First-principles data

- h-GaTe: DFT-LDA (remark: without LO-TO splitting) highest optical phonon frequency at Γ 291 1/cm [observed: GaTe (P63/mmc): highest zone-centre phonon 287.3 cm⁻¹ (film, 9 nm, Raman)]
- tetragonal Pb2ZrTiO6 [P4mm]: r²SCAN mass per unit volume 7.832 g/cc, average nearest-neighbour interatomic distance 2.043 Å, lattice constant a 5.658 Å, lattice parameter c 4.301 Å, shortest distance between lead and a neighbouring atom 2.526 Å
- rhombohedral AsSbSTe2 [R3m], at 4 GPa: PET-MAD-S 1.6+D3(BJ) (machine-learned potential) cell volume per atom 25 A^3/atom
- monoclinic Pt2PdNiSi4 [Pm]: GGA-PBE DOS near E_F (about ±0.2 eV) 0.260 states/eV per atom
- In2Sb2STe5, 2D sheet, on the lattice of Bi2Sb2STe5: HSE06@PBE (remark: doubtful) ionisation energy 5.7 eV
- rhombohedral FeCo3GeSi3 [R3]: GGA-PBE cell volume per atom 11 A^3/atom
- rhombohedral TiNbRu4Al2 [R-3m]: GGA-PBE elastic tensor component C33 356.0 GPa, elastic tensor component C44 101.9 GPa, Poisson's ratio (Voigt–Reuss–Hill average) 0.299, polycrystalline longitudinal sound velocity 6.426 km/s, transverse wave speed c_T in a polycrystalline solid 3.441 km/s, elastic Debye temperature θ_D 469.7 K
- PbTi2SnO6 [P4mm]: r²SCAN directional harmonic mean hole mass ⟨1/m_h*⟩⁻¹ 0.516 m0
- rhombohedral CSi5N8 [R-3m]: r²SCAN (remark: doubtful: it includes the strain energy of another functional's geometry) enthalpy of formation -0.5 eV atom⁻¹
- monoclinic ordered Zr0.25Ti0.75Si [Cc], +0.75% biaxial strain in the (001) plane: GGA-PBE DOS near E_F (about ±0.4 eV) 0.418 states/eV per atom, E_strain 1.642 meV per atom, mean biaxial stress (tension positive) 2.225 GPa
- Mo4SSeTe6 [P3m1], +2.25% uniaxial strain along [11-20], other dimensions held: rev-vdW-DF2 average nearest-neighbour interatomic distance 2.651 Å, smallest first-neighbour distance of selenium 2.566 Å, d_max from Se to its first coordination shell 2.582 Å
- cubic Mn3AlC [Pm-3m]: GGA-PBE DOS near E_F (about ±0.2 eV) 0.740 states/eV per atom, degree of spin polarisation around E_F -40.98 %, maximum atom-resolved spin moment 1.325 μB [observed: ordered moment 1.25 μB (perovskite type, for Mn)]
- CdZnS2 [P-4m2]: HSE06@PBE calculated bandgap 2.6 eV
- orthorhombic FeCoPt [Imm2]: SevenNet-l3i5 (machine-learned potential) (remark: doubtful: it relaxed to a cell whose proportions differ from the given one's by over 8%) enthalpy of formation -0.2 eV atom⁻¹
- SnPbSeTe, 2D sheet: rev-vdW-DF2 calculated bandgap 0.5 eV
- FePt2Co [Pmmm]: GGA-PBEsol lowest Γ-point phonon frequency excluding acoustic modes (imaginary reported as negative) 85.02 1/cm